Compound	Space group	Functional	Average volume per atom [Å3/atom]	experimental value
B33 HfPt	Cmcm, No. 63	DFT-r2SCAN	19	HfPt (Pm-3m): volume = 16.85 Å³/atom (diffraction)
K$_2$AgVS$_4$	Fddd, No. 70	PBE+D3	25	volume = 26.18 Å³/atom (diffraction)
double perovskite AgBr6Cs2Tl	-	r2SCAN-L	35	-
CsNbB$_2$O$_6$	Pmn2$_1$, No. 31	r2SCAN+rVV10	14	volume = 14.58 Å³/atom (diffraction)
HgSO4	Pmn21	revPBE+D3	13	volume = 12.59 Å³/atom (diffraction)
CdSb	Pbca	SCAN	29	volume = 28.46 Å³/atom (diffraction)
Hf$_2$Au	I4/mmm, No. 139	optB86b-vdW	20	volume = 20.19 Å³/atom (diffraction)
B2 RhAl	Pm-3m	PBE+D3	13	-
monoclinic WO$_3$	P2$_1$/c, No. 14	r2SCAN0	13	volume = 13.22 Å³/atom (diffraction)
OsGe$_2$	C2/m, No. 12	MACE-MPA-0 (a learned potential that was trained on PBE), at its own relaxed structure and not DFT's	16	-
PtCu$_3$	Pm-3m, No. 221	BEEF-vdW	13	-
CeMoO$_4$Cl	Pc, No. 7	r2SCAN+D4	16	volume = 15.71 Å³/atom (297 K, diffraction)